{"compound": "NiTi2S4", "space_group": "C2/m, monoclinic", "method": "PBE", "cell volume per atom [A^3/atom]": 16.1}
{"compound": "PbFCl-type strontium fluoride iodide", "method": "PBE0", "cell volume per atom [A^3/atom]": 29.1}
{"compound": "KV4O2F5", "space_group": "Pmm2, orthorhombic", "method": "r²SCAN+U", "cell volume per atom [A^3/atom]": 12.3}
{"compound": "CaB2", "space_group": "P6/mmm", "method": "PBE", "cell volume per atom [A^3/atom]": 12.2}
{"compound": "SbTe2", "space_group": "C2/m, monoclinic", "method": "r²SCAN+rVV10", "cell volume per atom [A^3/atom]": 35.5}
{"compound": "Li2Ni7Si3", "space_group": "I4/mmm", "method": "r2SCAN", "cell volume per atom [A^3/atom]": 10.3}
{"compound": "IrZnAl2", "space_group": "P42/mnm, tetragonal", "method": "r2SCAN", "cell volume per atom [A^3/atom]": 17.2}
{"compound": "indium orthovanadate", "space_group": "I-4, tetragonal", "method": "PBE", "cell volume per atom [A^3/atom]": 24.1, "expt.": "InVO4 (Cmcm): volume = 13.53 Å³/atom (diffraction)"}
{"compound": "Ca2Co3O7", "space_group": "C2/m, monoclinic", "method": "r2SCAN", "cell volume per atom [A^3/atom]": 9.6}
{"compound": "K2Be3S4", "space_group": "Ibam, orthorhombic", "system": "non-spin-polarized", "method": "PBE", "cell volume per atom [A^3/atom]": 19.2}
{"compound": "Cs4Ti2S7", "space_group": "C2", "method": "r²SCAN+rVV10", "cell volume per atom [A^3/atom]": 29.6}
{"compound": "lutetium oxide iodide", "space_group": "R-3m, rhombohedral", "method": "r²SCANh", "cell volume per atom [A^3/atom]": 23.1, "expt.": "LuOI (P4/nmm): volume = 22.80 Å³/atom (293 K, diffraction)"}